Calculated properties

MgAg2Cd (Fm-3m) | PBEsol | bulk elastic modulus 86 GPa
tetragonal C3Nb2W2 (I4/mmm) | PBEsol | bulk elastic modulus 306 GPa
orthorhombic CuIrMo2 (Pmm2) | PBEsol | bulk elastic modulus 285 GPa
cubic FH3Na4 (Pm-3m) | PBE | bulk elastic modulus 28 GPa
beta-tin Si (I41/amd) | PBEsol | bulk elastic modulus 116 GPa; vs observed: Si (Fd-3m): bulk modulus 97.8 GPa
rhombohedral AsBrCa2 (R-3m) | PBEsol | bulk elastic modulus 35 GPa
rock-salt HfN (Fm-3m) | PBEsol | bulk elastic modulus 294 GPa; vs observed: bulk modulus 306 GPa (rock salt)
L21 Pd2SnY | LDA | bulk elastic modulus 137 GPa